Task: estimate the PET-OMat-S (machine-learned potential) result for Ni3Co7 [No. 12].
Answer: cell volume per atom 10.8 A^3/atom

Q: What does PBEsol give for Cs2YbBrCl3 [Cmme]?
A: The cell volume per atom is 35.6 A^3/atom.

Task: estimate the BEEF-vdW result for YSc4Ir5 [P4/mmm] (+2.4% biaxial strain in the (001) plane).
Answer: cell volume per atom 17.9 A^3/atom

Q: What does PET-MAD-S 1.6 (machine-learned potential) give for Pb2HgSnTeSe3 [Pm]?
A: The cell volume per atom is 29.3 A^3/atom.

Task: estimate the PBEsol result for Hg3AsI3 [No. 6].
Answer: cell volume per atom 36.5 A^3/atom

Q: What does PET-OMat-S (machine-learned potential) give for FeSi-type cobalt monogermanide?
A: The cell volume per atom is 12.5 A^3/atom.

Task: estimate the r²SCAN result for TaPdCuIn [No. 216].
Answer: cell volume per atom 16.1 A^3/atom

Q: What does r²SCAN give for GaVSe4 [No. 2] (remark: doubtful: this method may have relaxed the cell to another structure than the given one)?
A: The cell volume per atom is 21.3 A^3/atom.

Experiment gives unstrained In2O3 (R-3c) a volume of 12.61 Å³/atom (diffraction).
Q: What does PBEsol give for rh-indium oxide (-3% uniaxial deformation along [1-100])?
A: The cell volume per atom is 12.7 A^3/atom.

Task: estimate the PBEsol result for CaSiS3 [Pm-3m].
Answer: cell volume per atom 19.0 A^3/atom

In experiments on ZrSi (Cmcm), the volume is 17.49 Å³/atom (diffraction).
Task: estimate the LDA result for β-zirconium monosilicide.
Answer: cell volume per atom 17.0 A^3/atom

Task: estimate the PBEsol result for Ba5YC6 [No. 12].
Answer: cell volume per atom 22.4 A^3/atom

Q: What does MS1 give for RuPdAs [F-43m]?
A: The cell volume per atom is 15.6 A^3/atom.

Task: estimate the PBEsol result for TlSrF3 [No. 221] (remark: doubtful: two programs disagree under PBEsol).
Answer: cell volume per atom 20.7 A^3/atom

Q: What does BEEF-vdW give for Li6AsBi [No. 187]?
A: The cell volume per atom is 18.6 A^3/atom.

Q: What does HSE06+D3(BJ) give for C26H26Br2N2O3 [No. 2] (remark: doubtful: the cell isn't fully relaxed)?
A: The cell volume per atom is 10.5 A^3/atom.

Task: estimate the SevenNet-l3i5 (machine-learned potential) result for Sr3Cu2O5 [No. 65].
Answer: cell volume per atom 14.3 A^3/atom

Task: estimate the SCAN+rVV10 result for In2TeSe [No. 69] (-1.5% equibiaxial strain in (010)).
Answer: cell volume per atom 29.5 A^3/atom

Task: estimate the r²SCAN result for CdHgZn3Te5 [No. 160].
Answer: cell volume per atom 31.3 A^3/atom

Task: estimate the r²SCAN result for RbZnAuTe2 [No. 67] (-2.4% equibiaxial strain in (010)).
Answer: cell volume per atom 32.8 A^3/atom

Q: What does PBEsol give for Ag2ZnSiS2Se2 [No. 5]?
A: The cell volume per atom is 21.7 A^3/atom.

Task: estimate the HSE06 result for ScCuSe2 [No. 166].
Answer: cell volume per atom 25.3 A^3/atom

Task: estimate the r²SCAN result for FeMnSb2O8 [No. 65].
Answer: cell volume per atom 11.2 A^3/atom

Task: estimate the revTPSS result for Nb3MoRu2 [No. 123] (-0.75% uniaxial deformation along [001]).
Answer: cell volume per atom 15.9 A^3/atom

Task: estimate the PBEsol result for AgCuZnSnSe4 [P1].
Answer: cell volume per atom 24.2 A^3/atom

Task: estimate the r²SCAN result for Sc5Mn4Pd [P4/mmm].
Answer: cell volume per atom 19.2 A^3/atom

Task: estimate the r²SCAN result for Sc2CrNi9 [No. 123].
Answer: cell volume per atom 11.9 A^3/atom

Task: estimate the r²SCAN result for Sc4PtNi2Al [No. 166] (-0.5% equibiaxial strain in (0001)).
Answer: cell volume per atom 17.1 A^3/atom

Task: estimate the r²SCAN result for In3Sn5 [No. 47].
Answer: cell volume per atom 27.0 A^3/atom

Q: What does MACE-MPA-0 (machine-learned potential) give for Zr2Nb3CrN6 [No. 156]?
A: The cell volume per atom is 11.0 A^3/atom.

Task: estimate the MACE-MPA-0 (machine-learned potential) result for Sc5Ag4Sn [No. 123].
Answer: cell volume per atom 20.8 A^3/atom

Task: estimate the PET-OMAD-S (machine-learned potential) result for Ge10SiC [Cm] (at 4 GPa).
Answer: cell volume per atom 19.5 A^3/atom